DFT results

DFT (PBEsol) run on ZrPdGa in P-6m2, on the lattice of NbPdGa finished: ρab (phonon-limited, 300 K) = 41.22 micro-ohm cm, 300 K lattice-scattering resistivity along c = 10.33 micro-ohm cm, electron-phonon coupling strength λ = 0.457, electron mean free path at 300 K = 5.627 nm
DFT (PBEsol) run on rhombohedral PbLa2SnO6 in R3 finished: volume = 16.0 Å3/atom
hybrid DFT (HSE06) run on monoclinic RbLiZnS2 in C2/c finished: theoretical lowest direct band-gap energy E_dir = 3.848 eV
DFT (LDA) run on monoclinic La2InSbTe6 in Cm finished: volume = 34.9 Å3/atom
PBEsol+D3(BJ) run on tetragonal Tl2Se5 in I4/m (remark: doubtful) finished: conduction-band effective mass = 0.20 m_0
PET-MAD-S 1.6 (machine-learned potential) run on orthorhombic ordered Sn0.5Si0.5 in Amm2 finished: volume = 27.3 Å3/atom
DFT (r2SCAN) run on orthorhombic Ag3Sn in Pmm2 finished: free-carrier plasma energy averaged over all directions = 7.258 eV, ρ × λ (directional average) = 11.41 10⁻¹⁶ Ω m²
PET-OMAD-S (machine-learned potential) run on rhombohedral Zr2AlB6 in R-3m finished: VRH shear modulus G = 176.6 GPa, Young's modulus (Voigt–Reuss–Hill average) = 413.8 GPa, highest Γ-point phonon frequency of the simulation cell = 860.0 cm⁻¹, alloy formation enthalpy from the P6/mmm parent compounds ZrB2 and AlB2 = 37.19 meV per atom, Poisson's ratio (Voigt–Reuss–Hill average) = 0.172, longitudinal sound velocity vl (polycrystalline) = 9.217 km s⁻¹
r2SCANh run on rhombohedral ordered Hg0.5Zn0.5S0.5Se0.5 in R3m, -0.5% (0001) biaxial strain finished: volume = 24.0 Å3/atom
TASK run on tetragonal RbLiZnSe2 in I-4m2 (remark: doubtful) finished: orientationally averaged effective hole mass (harmonic average) = 0.877 m_0
DFT (r2SCAN) run on tetragonal SrNiSn3 in I4mm finished: ρab (phonon-limited, 300 K) = 19.53 micro-ohm cm, 300 K lattice-scattering resistivity along c = 25.44 micro-ohm cm, electron-phonon coupling strength λ = 0.334, electron mean free path at 300 K = 10.02 nm
MACE-MPA-0 (machine-learned potential) run on orthorhombic ZnV2O6 in Amm2, at p = 2 GPa finished: volume = 15.4 Å3/atom [measured: ZnV2O6 (C2) at ambient pressure: volume = 11.07 Å³/atom (diffraction)]